DFT results

Ni2CoFe in Pmm2 by MEAM (force field) -> G_H 92.11 GPa, VRH Young's modulus 239.3 GPa
Zr4HfSe10 in I4/m by SevenNet-0 (machine-learned potential) -> G_H 20.09 GPa, VRH Young's modulus 56.44 GPa, elastic stiffness constant C11 143.7 GPa, elastic stiffness constant C12 81.75 GPa, elastic stiffness constant C13 70.85 GPa, elastic stiffness constant C33 154.1 GPa
Bi8Se9 in R-3m by GFN1-xTB (tight binding) -> G_H 18.55 GPa, VRH Young's modulus 49.89 GPa, elastic stiffness constant C11 90.31 GPa, elastic stiffness constant C12 40.35 GPa, elastic stiffness constant C13 42.11 GPa, elastic stiffness constant C33 60.59 GPa
NiBe in Pm-3m by MACE-MPA-0 (machine-learned potential) -> G_H 88.62 GPa, VRH Young's modulus 226.2 GPa, elastic stiffness constant C11 252.1 GPa, elastic stiffness constant C12 126.4 GPa, elastic stiffness constant C44 111.5 GPa, VRH Poisson's ratio 0.276; vs measured: Young's modulus 186 GPa
CuPt-ordered In2PAs by PBEsol (remark: doubtful) -> G_H 28.25 GPa, VRH Young's modulus 73.13 GPa, elastic stiffness constant C11 103.4 GPa, elastic stiffness constant C12 42.28 GPa, elastic stiffness constant C13 33.09 GPa, elastic stiffness constant C33 110.1 GPa
SnMgO3 in Pm-3m by PBE -> G_H 70.24 GPa, VRH Young's modulus 183.1 GPa, elastic stiffness constant C11 298.3 GPa, elastic stiffness constant C12 84.06 GPa, elastic stiffness constant C44 52.62 GPa
Ag by GFN1-xTB (tight binding) -> G_H 21.01 GPa, VRH Young's modulus 59.33 GPa, elastic stiffness constant C11 129.8 GPa, elastic stiffness constant C12 103.6 GPa, elastic stiffness constant C44 28.87 GPa, VRH Poisson's ratio 0.412; vs measured: shear modulus 28 GPa (fcc), Young's modulus 81 GPa (fcc, 293 K), C11 124 GPa (single crystal, 300 K), C12 93.4 GPa (single crystal, 293 K), C44 46.5 GPa (single crystal, 300 K), Poisson's ratio 0.38 (fcc)
Sn2TeS in P4/mmm, on the lattice of Pb2TeS by PBE -> G_H 23.58 GPa, VRH Young's modulus 56.78 GPa, elastic stiffness constant C11 61.96 GPa, elastic stiffness constant C12 26.91 GPa, elastic stiffness constant C13 6.48 GPa, elastic stiffness constant C33 84.15 GPa
NiPdRuSi6 in P3m1 by MACE-MPA-0 (machine-learned potential) -> G_H 19.13 GPa, VRH Young's modulus 55.04 GPa, elastic stiffness constant C11 162.6 GPa, elastic stiffness constant C12 131.6 GPa, elastic stiffness constant C13 148.3 GPa, elastic stiffness constant C33 197.6 GPa
AlScIn2N4 in Cm by PBE -> G_H 58.30 GPa, VRH Young's modulus 153.6 GPa, VRH Poisson's ratio 0.317, isotropic aggregate V_P 6.460 km/s, transverse sound velocity v_t of the polycrystalline aggregate 3.343 km/s
NiPdCoMn in Pmmm by PET-OMat-S (machine-learned potential) -> G_H 77.27 GPa, VRH Young's modulus 194.5 GPa, VRH Poisson's ratio 0.258, isotropic aggregate V_P 5.064 km/s, transverse sound velocity v_t of the polycrystalline aggregate 2.891 km/s, θ_D from elastic constants 411.8 K
ZnGeN2 in R3m by PET-OMAD-S (machine-learned potential) -> G_H 77.78 GPa, VRH Young's modulus 200.5 GPa, elastic stiffness constant C11 281.7 GPa, elastic stiffness constant C12 111.5 GPa, elastic stiffness constant C13 82.06 GPa, elastic stiffness constant C33 308.2 GPa